Calculated properties

formula & space group & case & theory & remark & result & measured \\
\hline
strontium lead gallium oxide (SrPb$_3$Ga$_4$O$_{10}$) & P1, No. 1 & - & MS-B86bl & - & electron effective mass 0.40 m_e & - \\
trirutile MgTa$_2$O$_6$ & - & (001)-plane biaxial strain: -1.5% & r²SCAN & - & static dielectric constant 30.3 & unstrained MgTa2O6 (P42/mnm): static permittivity 30.3 (ceramic, at microwave frequencies) \\
cadmium zinc selenide (CdZn$_2$Se$_3$) & Cc, No. 9 & - & PET-MAD-S 1.6 (machine-learned potential) & - & formation energy -0.83 eV/atom & - \\
potassium sodium bismuth bromide (KNa$_2$BiBr$_6$) & R3, No. 146 & - & GGA-PBEsol & without LO-TO splitting & highest zone-center phonon 164 cm-1 & - \\
rhodium bismuth selenide (RhBiSe) & P2$_1$3, No. 198 & lattice parameters set to RhSbSe values & DFT-LDA & - & calculated band gap 0.31 eV & - \\
Pd2MgCu3 & P4/mmm & - & HSE & - & volume 14.1 Å³/atom & - \\
Na1 S1 Sc1 Se1 & R3m, No. 160 & - & PET-MAD-S 1.6 (machine-learned potential) & without LO-TO splitting & highest zone-center phonon 329 cm-1 & - \\
sodium magnesium phosphide (NaMgP) & P4/nmm, No. 129 & - & r²SCAN & - & volume 21.1 Å³/atom & - \\
Co$_8$AgPd intermetallic & C2/m, No. 12 & - & EAM (force field) & - & transverse speed of sound in a polycrystal 2.344 km/s; elastic Debye temperature 340.8 K & - \\
niobium chromium carbide (NbCrC$_2$) & P4/mmm, No. 123 & - & r²SCAN & doubtful & energy of mixing from NbC and CrC in the Fm-3m structure 35.58 meV/atom & - \\
magnesium silicide (MgSi$_2$) & R-3m, No. 166 & - & DFT-LDA & - & formation energy 0.00 eV/atom & - \\
iridium boride (IrB$_2$) & Pmmn, No. 59 & - & r²SCAN & - & density of states within about 0.4 eV of the Fermi level 0.257 states/eV per atom & - \\
lithium platinum oxide (Li$_2$PtO$_3$) & C2/m, No. 12 & - & GGA-PBEsol & - & formation energy -1.40 eV/atom & - \\
Cd2 S3 Se1 Zn2 & P1, No. 1 & - & GGA-PBEsol & doubtful & static dielectric constant 11.4 & - \\
In3GaSe4 & R3m & +1.5% biaxial strain in the (0001) plane & rVV10 & without LO-TO splitting & highest zone-center phonon 235 cm-1 & - \\
Hf2 Se3 Te3 Ti1 & P3m1, No. 156 & uniaxially strained by +4.5% along [11-20] & rVV10 & - & calculated band gap 0.00 eV & - \\
Al3 B1 In1 Sb5 & Imm2, No. 44 & - & r²SCAN & - & density 4.812 g/cm³; mean distance to the nearest neighbour 2.602 Å; lattice constant a 4.269 Å; lattice constant b 4.270 Å; lattice constant c 30.87 Å; mean distance from the B site to its 4 nearest neighbours 2.460 Å & - \\
ZnBiS2I & C2/m & - & PET-OMat-S (machine-learned potential) & - & formation energy -0.46 eV/atom & - \\
rubidium barium phosphide (RbBaP) & P6$_3$/mmc, No. 194 & - & GGA-PBEsol & - & lowest optical phonon at the zone centre (negative if imaginary) 46.14 cm⁻¹ & - \\
V6InSb & Pm-3 & - & HSEsol+SOC & - & density of states within about 0.2 eV of the Fermi level 0.847 states/eV per atom & - \\
LiAg3ZrSe4 & P-43m & - & r²SCAN & - & volume 26.4 Å³/atom & - \\
lutetium platinum phosphide (LuPtP) & P-6m2, No. 187 & - & GGA-PBEsol & - & density of states within about 0.2 eV of the Fermi level 0.365 states/eV per atom; mean Fermi velocity 5.969 10⁵ m/s & - \\
Lu1 Na1 O6 P2 & R3, No. 146 & - & SevenNet-l3i5 (machine-learned potential) & doubtful: it relaxed to a cell whose proportions differ from the given one's by over 8% & volume 16.2 Å³/atom & - \\
thortveitite-type In$_2$Si$_2$O$_7$ & - & uniaxially strained by -1.6% along [010] & TASK & - & calculated smallest direct gap 4.971 eV & - \\
Mg2 S3 Te1 Zn2 & Cm, No. 8 & - & SevenNet-0 (machine-learned potential) & without LO-TO splitting & highest zone-center phonon 325 cm-1 & - \\
Al2 As1 In1 P2 & P3m1, No. 156 & (10-10)-plane biaxial strain: +4.5% & r²SCAN & without LO-TO splitting & highest zone-center phonon 395 cm-1 & - \\
TiVMoIr & F-43m & - & DFT-LDA & - & volume 13.9 Å³/atom & - \\
Br1 Cl3 K2 O2 Os1 & Fmm2, No. 42 & - & HSE & - & formation energy -1.29 eV/atom & - \\
B1 C3 Zr3 & P4/mmm, No. 123 & - & PET-OMAD-S (machine-learned potential) & - & lowest optical phonon at the zone centre (negative if imaginary) 129.3 cm⁻¹ & - \\
delafossite PdCoO$_2$ & - & uniaxially strained by +1% along [0001] & HSE & - & calculated band gap 0.00 eV & unstrained PdCoO2 (R-3m): band gap 0 eV (a metal, no gap) \\
PbZn4Se5 & Imm2 & - & revM06 & - & calculated band gap 3.09 eV & - \\
Y2C3N6 & C2/m & - & LC-ωPBE & - & calculated band gap 8.70 eV & - \\